First-principles data

| compound | space group | case | functional | remark | result | expt. |
|---|---|---|---|---|---|---|
| MoTeO6 | P2_1/c, monoclinic | interstitial copper atom | r2SCAN | may include the filling of a band | interstitial copper binding energy -0.37 eV | - |
| CsK2Pd4Sn2 | Fmm2 | - | PBEsol | - | percentage of total facet area from the dominant form in the equilibrium morphology 70 %; equilibrium morphology flatness 4.25; degree of elongation of the equilibrium particle shape 1.1; sphericity of the equilibrium crystal shape 0.64; formation energy of a 5 nm nanoparticle -0.260 eV per atom | - |
| Pd2IrCo3 | Amm2, orthorhombic | - | r2SCAN | - | magnetic moment per atom 1.29 μ_B/atom | - |
| TlBa4In3O10 | Pma2 | (110) surface | r2SCAN | - | surface formation energy 0.98 J m⁻² | - |
| PaAgCsSbSe2 | Cmcm, orthorhombic | - | r2SCAN | - | average volume per atom 33.0 Å^3/atom | - |
| AlInSi2Se4S2 | C2, monoclinic | - | r²SCAN+rVV10 | - | E_form -0.71 eV per atom | - |
| InAl3S6 | R3m | - | HSE06+D3 | - | calculated electronic band gap 2.51 eV | - |
| Cu7Si6O18 | R3, rhombohedral | - | r2SCAN | - | E_form -1.95 eV per atom | - |
| BeSiAs2 | Pna21 | (100) surface | r2SCAN | - | surface formation energy 0.89 J m⁻² | - |
| TaGaCd2N4 | I-4, tetragonal | - | r2SCAN | - | magnetic moment per atom 0.00 μ_B/atom | - |
| CaSnN2 | P63/mmc | - | HSE06 | - | magnetic moment per atom 0.00 μ_B/atom | - |
| MnZn15Ge16As24P8 | P1 | - | HSEsol | the magnetic order is undecided | largest atom-resolved magnetic moment 4.17 μ_B; saturation magnetic polarisation Js 0.04 T | - |
| CsSc2AsSe2 | P63/mmc | - | HSE06 | - | calculated electronic band gap 0.84 eV | - |
| Cu6Sn5 | C2/m | - | PBEsol | - | average volume per atom 17.5 Å^3/atom | Cu6Sn5 (C2/c): volume 17.78 Å³/atom (diffraction) |
| gamma-WSr3O6 | - | (001) face | r2SCAN | may be polar | surface formation energy 1.14 J m⁻² | - |
| Nb3MoCo2Ni2Si4 | Pm | - | r2SCAN | - | shear modulus G 125 GPa; Young's modulus of elasticity 316 GPa | - |